DFT results

According to SOGGA, MoSi2-type Au₂Al in I4/mmm ((001) in-plane biaxial strain of -0.5%) has a density of states within about 0.2 eV of the Fermi energy of 0.234 states/eV per atom, a mean Fermi velocity ⟨v_F⟩ of 11.52 10⁵ m/s, an elastic strain energy of 0.448 meV/atom and a mean in-plane stress σ_∥ (positive = tensile) of -0.858 GPa.
At the HISS level, SrMn₂P₂ in P3̄m1 (remark: doubtful: it relaxed to a cell whose proportions differ from the given one's by over 8%) shows a cell volume per atom of 22.7 Å^3/atom.
At the EAM (force field) level, Ti₃Mo₄ in R3̄m shows a lowest optical phonon frequency at Γ (imaginary shown as negative) of 149.9 1/cm.
According to r2SCAN meta-GGA, MgZn5S6 in P3m1 has a formation energy per atom of -1.10 eV per atom.
According to LDA+SOC, K₂AgIrH₆ in P3̄m1 has an average electron effective mass of 0.67 m0.
According to r2SCAN+D3(BJ), NaGaH4 in Cmcm has a lowest optical phonon frequency at Γ (imaginary shown as negative) of 33.70 1/cm, a mean high-frequency relative permittivity of 2.853 and a mean long-wavelength refractive index of 1.689.
According to TM, Hg₂SnPbAs₄ in I4̄2m has a density of states within about 0.2 eV of the Fermi energy of 0.161 states/eV per atom.
At the HSE06 hybrid DFT level, BaPdInSn₂ in I4mm shows a formation energy per atom of -0.69 eV per atom.
According to GGA-PBEsol, ordered Mg₀.₇₅Zn₀.₂₅Se in Cmmm has a cell volume per atom of 19.8 Å^3/atom.
At the HISS level, beta-AgMgSb shows a calculated VBM–CBM gap of 0.00 eV. Experiment gives AgMgSb (I-4c2) a band gap of 0.16 eV (estimate from experiment).
According to HSE06+D3, beta-GaSe (under uniaxial strain of -0.75% in the [11̄00] direction) has a lowest optical phonon frequency at Γ (imaginary shown as negative) of 11.14 1/cm.
According to PET-OMat-S (machine-learned potential), ordered Rb₀.₅Na₀.₅LiTe in P4mm (remark: without LO-TO splitting) has a highest-frequency Γ mode without LO–TO splitting of 332 1/cm.
According to AM05, CoCu2Sn2 in P-6m2 has a cell volume per atom of 15.8 Å^3/atom.
According to r2SCAN50, LiGaSe2 in P-4m2 has a cell volume per atom of 22.4 Å^3/atom. Measurements on LiGaSe2 (Pna21) find a volume of 22.98 Å³/atom (diffraction).
At the MACE-MPA-0+D3(BJ) (machine-learned potential) level, 2-MnP₄ ((010) in-plane biaxial strain of -2%) (remark: without LO-TO splitting) shows a highest-frequency Γ mode without LO–TO splitting of 528 1/cm.
At the r2SCAN+D3(BJ) level, Nb3MoS8 in R3m (+3% biaxial strain in the (0001) plane) (remark: without LO-TO splitting) shows a highest-frequency Γ mode without LO–TO splitting of 391 1/cm.